InGa3As3Sb (space group P3m1), on the lattice of InGa3P3Sb / hybrid DFT (HSE06) / calculated lowest direct bandgap 0.453 eV
K2AlGaS4 (space group C2, monoclinic) / hybrid DFT (HSE06) / calculated lowest direct bandgap 4.348 eV
MgAlInGeO6 (space group R3, rhombohedral), in the MgAlInSnO6 lattice / PBE0 / calculated lowest direct bandgap 5.076 eV
N (space group P63/mmc), +2% biaxial strain in the (0001) plane, other dimensions held / DD-r2SCANH / calculated lowest direct bandgap 14.76 eV [expt.: N2 (Pa-3): optical gap = 8.5 eV (film, 6 K, VUV absorption)]
Y2PdZnO6 (space group R-3, rhombohedral) / WC / calculated lowest direct bandgap 1.629 eV
NaInSe2 (space group I-42d, tetragonal), in the NaInS2 lattice / hybrid DFT (HSE06) / calculated lowest direct bandgap 2.758 eV / direction-averaged hole mass m_h (harmonic mean) 0.529 mₑ
Sr2TeSeV4O16 (space group C2/m), at 6 GPa / mBJ / calculated lowest direct bandgap 1.408 eV
C8H8OS2 (space group P-1, triclinic), +1% biaxial strain parallel to (001) / GW (G₀W₀@r2SCAN) / calculated lowest direct bandgap 4.103 eV
GaInAl2N4 (space group C2/m, monoclinic), uniaxial strain ∥ [001]: -0.75% / WC / calculated lowest direct bandgap 2.091 eV
Ca2ZrSnO6 (space group Pmm2, orthorhombic) / GW (G₀W₀@PBEsol) / calculated lowest direct bandgap 4.818 eV
C6H3I2NO3 (space group P-1, triclinic) / GW (G₀W₀@HSE06) / calculated lowest direct bandgap 4.733 eV
K2CdTiO4 (space group I-4, tetragonal), +2.25% [001]/[110] shear strain / GW (G₀W₀@r2SCAN) / calculated lowest direct bandgap 5.102 eV